DFT results

Experimentally, MoTe2 (P63/mmc) has a bulk modulus of 39.41 GPa (powder, synchrotron X-ray diffraction in a diamond anvil cell). According to r²SCAN+rVV10, MoTe2 [P-6m2] has a dν/dP of the highest-wavenumber mode of 2.1 cm-1/GPa, a Grüneisen parameter of the highest-frequency mode of 0.21, a lowest mode Grüneisen parameter γi, excluding modes below 50 cm-1 of 0.15 and a B of 29 GPa.